Compound; Symmetry; Case; Theory; Remark; Result; measured
monoclinic MgNaO2Rb; #15; P = 10 GPa; r²SCAN+D3(BJ); -; "average high-frequency dielectric constant 2.864; long-wavelength refractive index n_∞ averaged over polarisation directions 1.692"; -
Ba2SrNa; P4mm; -; vdW-DF3-opt1; -; E_form 0.03 eV/atom; -
orthorhombic CuI2Rb3; #71; (001) biaxial strain, ε = +1%; DFT-HSE06; -; "lattice constant a 5.270 Å; b-axis length 7.480 Å; lattice parameter c 15.60 Å; mass per unit volume 3.099 g/cm^3; average nearest-neighbour interatomic distance 3.691 Å; minimum first-shell distance around Rb 3.674 Å"; -
monoclinic Cd2O6SrW; #12; -; DFT-HSE06; -; softest optical mode frequency at q = 0 (negative if unstable) 30.63 cm-1; -
La2Se3; C2/m; -; DFT-PBEsol; -; "Hill shear modulus 19.26 GPa; aggregate Young's modulus Y (VRH) 48.96 GPa; isotropic Poisson ratio (VRH) 0.271; longitudinal sound velocity v_l (polycrystalline) 3.472 km s⁻¹; speed of sound (shear waves, polycrystal) 1.945 km s⁻¹"; -
Mg3Y2Lu; P4/mmm; -; MACE-MPA-0 (machine-learned potential); -; "Hill shear modulus 26.19 GPa; aggregate Young's modulus Y (VRH) 65.60 GPa; second-order elastic constant C11 61.58 GPa; second-order elastic constant C12 35.59 GPa; second-order elastic constant C13 35.35 GPa; second-order elastic constant C33 61.94 GPa"; -
SrCaZrPbO6; R3; -1.6% uniaxial strain along [1-100]; DFT-r2SCAN; -; "softest optical mode frequency at q = 0 (negative if unstable) 106.2 cm-1; average high-frequency dielectric constant 4.523; long-wavelength refractive index n_∞ averaged over polarisation directions 2.127"; -
SrGa3Si; I4mm; -; DFT-PBEsol; -; ρ(300 K) 17.2 μΩ cm; -
tetragonal Ag3Cu; #139; -; DFT-PBEsol; without LO-TO splitting; maximum zone-center phonon frequency (no LO-TO splitting) 192 cm-1; -
trigonal Hg2SeTe3Zn2; #156; -; DFT-PBEsol; -; "Hill shear modulus 17.62 GPa; aggregate Young's modulus Y (VRH) 47.01 GPa; second-order elastic constant C11 70.34 GPa; second-order elastic constant C12 37.25 GPa; second-order elastic constant C13 30.41 GPa; second-order elastic constant C33 89.46 GPa"; -
tetragonal AlBaGa2Hg; #119; -; PET-MAD-S 1.6 (machine-learned potential); -; bulk elastic modulus 49 GPa; -
L21 AlCo2Fe; -; -; SevenNet-0 (machine-learned potential); without LO-TO splitting; maximum zone-center phonon frequency (no LO-TO splitting) 312 cm-1; -
orthorhombic BaOTeZn; #63; -; PET-MAD-S 1.6+D3(BJ) (machine-learned potential); -; atomic volume 22.9 Å^3/atom; -
tetragonal GaNaO4Pb; #82; -; DFT-HSE06; -; E_form -1.37 eV/atom; -
tetragonal AgLaMo2O8; #82; (001) biaxial strain, ε = -1.5%; DFT-r2SCAN; -; "lattice constant a 5.291 Å; lattice parameter c 11.77 Å; mass per unit volume 5.712 g/cm^3; average nearest-neighbour interatomic distance 1.899 Å; minimum first-shell distance around O 1.775 Å; maximum distance from O to its first-shell neighbors 1.775 Å"; -
baddeleyite O2Ti; -; (001) biaxial strain, ε = +3%; PET-MAD-S 1.6 (machine-learned potential); doubtful; "energy relative to the unstrained structure -12.74 meV atom⁻¹; ⟨σ_∥⟩ (tension positive) -0.505 GPa"; -
cubic FeMnSnTa; #216; -; r²SCAN+SOC; -; theoretical band gap 0.49 eV; -
tetragonal Ag2GeTe4Zn; #82; -; DFT-r2SCAN; -; softest optical mode frequency at q = 0 (negative if unstable) 27.62 cm-1; -
tetragonal CoMn2Ni; #123; with the lattice vectors of CoPt2Ni; PBEsol+DMFT; -; "max. long-lived d moment (PM state) 3.515 μB; maximum instantaneous local moment of a d shell 3.680 μB"; -
monoclinic Bi2SeTe2; #11; -; DFT-PBEsol; -; "softest optical mode frequency at q = 0 (negative if unstable) 25.62 cm-1; mean phonon thermal conductivity κ_ph at a temperature of 300 K 0.782 W/(m·K); direction-averaged lattice contribution to the thermal conductivity at 300 K with every element isotopically pure 0.785 W/(m·K)"; Bi2SeTe2 (R-3m): thermal conductivity 1.3 W/(m K) (300 K, lattice part, n-type)
ScIn2AlO6; C2/m; -; DFT-r2SCAN; -; hole effective mass (harmonic mean over directions) 1.391 mₑ; -
rhombohedral AgAl3Ba2; #166; -; DFT-HSE06; -; N(E) within ~0.2 eV of E_F 0.455 states/eV per atom; -
tetragonal Al2Co3Zr; #123; -; r²SCAN+rVV10; -; N(E) within ~0.2 eV of E_F 0.494 states/eV per atom; -
hexagonal AuCu; #187; -; CHGNet 0.3.0 (machine-learned potential); -; atomic volume 15.2 Å^3/atom; AuCu (P4/mmm): volume 14.39 Å³/atom (diffraction)